Simulation summary

Task: estimate the vdW-DF2 result for IrRu8 [C2/m].
Answer: calculated energy gap 0.00 eV

Q: What does HSE06 give for PdZrAs2 [P4/nmm]?
A: The calculated energy gap is 0.00 eV.

Measurements on LiCl (Fm-3m) find a band gap of 9.4 eV.
Q: What does PBEsol give for LiCl [P63/mmc]?
A: The calculated energy gap is 6.33 eV.

Task: estimate the LDA result for the (001) surface plane of TiV3 [Cmcm] (8.4 Å thick film).
Answer: calculated energy gap 0.00 eV

Q: What does HSE06 give for Zr2TeSe3 [Cm]?
A: The calculated energy gap is 0.00 eV.

Task: estimate the r2SCAN result for the (110) surface plane of ZrNb4Mn5 [P4/mmm] (6.5 Å thick film).
Answer: calculated energy gap 0.00 eV

Q: What does HSE06 give for the (001) surface of MgSe2 [C2/m] (9.7 Å film)?
A: The calculated energy gap is 2.14 eV.

Q: What does PBEsol give for the (010) surface plane of BaSiTe3 [P-1] (7.7 Å thick film)?
A: The calculated energy gap is 1.20 eV.